Mg$_{2}$NiAg$_{3}$ (space group R$\bar{3}$m) by LDA => cell volume per atom 16.6 A^3/atom
PdPtB$_{2}$ (space group I$\bar{4}$m2), under 4.5 GPa by r2SCAN-L => cell volume per atom 13.4 A^3/atom
Zr$_{3}$Se$_{2}$SH$_{3}$Cl$_{3}$ (space group Cm) by MACE-MPA-0+D3(BJ) (machine-learned potential) => cell volume per atom 18.5 A^3/atom
YAg$_{2}$In (space group Fm$\bar{3}$m) by LDA+U => cell volume per atom 19.6 A^3/atom [experimental value: volume 20.66 Å³/atom (diffraction)]
HgGa$_{4}$Sb$_{4}$Te (space group R3m) by PBEsol => cell volume per atom 29.6 A^3/atom
ScSi2 (space group Cmcm) by HSEsol => cell volume per atom 16.2 A^3/atom [experimental value: ScSi2 (P6/mmm): volume 14.97 Å³/atom (diffraction)]
CdAg$_{5}$ (space group F$\bar{4}$3m) by HSE06 => cell volume per atom 19.6 A^3/atom
Y3GaSe2 (space group Immm), +1% biaxial strain in the (001) plane by HSE06 => cell volume per atom 24.8 A^3/atom
ordered Mg$_{0.5}$Hg$_{0.5}$Te (space group P$\bar{4}$m2) by r2SCAN => cell volume per atom 34.6 A^3/atom
BaAg2Sb4 (space group Fddd) by HSE06 (remark: doubtful: it relaxed to a cell whose proportions differ from the given one's by over 8%) => cell volume per atom 32.5 A^3/atom
Ca2Au2PSb (space group P3m1), at 4 GPa by HSEsol+SOC => cell volume per atom 21.0 A^3/atom
Na$_{2}$MnSnTe$_{4}$ (space group P$\bar{4}$) by HSE06 (remark: doubtful: it relaxed to a cell whose proportions differ from the given one's by over 8%) => cell volume per atom 37.5 A^3/atom